| compound | space group | case | observed | functional | remark | average volume per atom [Å^3/atom] |
|---|---|---|---|---|---|---|
| 1T'-TaTe2 | C2/m | -1.5% uniaxial strain along [100] | unstrained TaTe2 (C2/m): volume = 26.32 Å³/atom (diffraction) | PBE+D3(BJ) | - | 25.0 |
| Cs3CuF5 | P4/mbm | - | - | r2SCAN | - | 22.4 |
| PdNi6Cu2Sn3 | P-3m1 | at 1.5 GPa | - | PET-MAD-S 1.6 (machine-learned potential) | - | 13.1 |
| ordered Cd0.4Zn0.6S0.8Te0.2 | R3m | - | - | PET-OMat-S (machine-learned potential) | - | 24.2 |
| Co2NiSi6 | Immm | +0.5% uniaxial strain along [001] | - | GFN1-xTB (tight binding) | - | 14.0 |
| rock-salt TiC | - | - | volume = 10.13 Å³/atom (diffraction) | WC | - | 10.0 |
| Al6P5As | P-4m2 | at 4 GPa | - | PBE | - | 20.4 |
| Ba3SrSn4O12 | Pmm2 | +2.4% uniaxial strain along [100] | - | rigid-ion Morse (force field) | doubtful | 14.1 |